DFT results

According to DFT (r2SCAN), monoclinic RhAsP in P21/c has a volume of 16.2 A^3/atom. At the r2SCAN shifted to the HSE06 gap level, monoclinic strontium titanium oxide (SrTiO3) in P21/m shows a n_∞ of 1.82, an ε_inf of 3.31, an index of refraction n for 589 nm light of 1.85, a long-wavelength refractive-index anisotropy of 0.117, a birefringence (λ = 589 nm) of 0.124 and an Abbe value of 36. As measured, SrTiO3 (Pm-3m) has a refractive index of 2.409 (single crystal, at 589 nm, Verneuil boule) and an electronic permittivity of 5.8 (powder, infrared reflectivity fit). As measured, SrTiO3 (phase not stated) has a size of the birefringence of 0.001 (single crystal, 99% 18O-substituted, ferroelectric, approximate low-temperature maximum, zero field, rotating analyzer). At the r2SCAN+U shifted to the HSE06 gap level, orthorhombic SrMn3As3O12 in Imma shows a real part of the refractive index for E ∥ a at 589 nm of 3.01, a refractive index along the b axis at 589 nm of 2.00 and a refractive index n_c at 589 nm of 1.89. At the r2SCAN+U level, Mn2OF3 in C2/m shows a net magnetization of 1.13 T and a spin polarization at the Fermi level of 100 %. At the r2SCAN+rVV10 level, triclinic C15H15N3O2 in P-1 shows an E above hull of 221 meV atom⁻¹, a cohesive energy per atom of 4.99 eV per atom and a density ρ of 1.43 g/cm^3. At the hybrid DFT (HSE06) level, trigonal actinium(III) oxide (Ac2O3) in P-3m1 shows a theoretical energy gap of 4.94 eV. At the r2SCAN+U level, monoclinic lithium vanadium oxyfluoride (Li2VO2F) in C2/m shows a mean atoms-in-molecules (AIM) charge on Li of 0.91 e, a mean atoms-in-molecules (AIM) charge on V of 1.89 e, a mean atoms-in-molecules (AIM) charge on O of -1.39 e and a mean atoms-in-molecules (AIM) charge on F of -0.92 e. At the r2SCAN+rVV10 level, S in P3121 shows a S 3p orbital occupancy per atom of 4.1 and a mean energy of the filled sulfur 3p states measured from the valence band edge of -3.65 eV. At the hybrid DFT (HSE06) level, orthorhombic ordered InSe0.75S0.25 in Pmn21 shows a theoretical energy gap of 1.21 eV. According to DFT (r2SCAN), rhombohedral strontium orthoborate (Sr3(BO3)2) in R-3c has a modulus of the boron nuclear quadrupole coupling e²Qq/h of 2.63 MHz, a maximum boron nuclear quadrupole resonance (NQR) frequency of 1.32 MHz, a principal component of the electric field gradient at the oxygen site of -5.40 ×10²¹ V/m², a quadrupole asymmetry parameter for oxygen of 0.88, a modulus of the oxygen nuclear quadrupole coupling e²Qq/h of 3.34 MHz and a maximum oxygen nuclear quadrupole resonance (NQR) frequency of 0.901 MHz. According to r2SCAN+rVV10, the 237Np nuclear gamma resonance (NGR) spectrum of orthorhombic NpGdSe4 in Imm2 has a Np isomer shift relative to NpAl2 of 11 mm/s. According to DFT (r2SCAN), Na4MnCr3Se8 in R-3m has a net magnetization of 0.45 T and a spin polarization at the Fermi level of 100 %.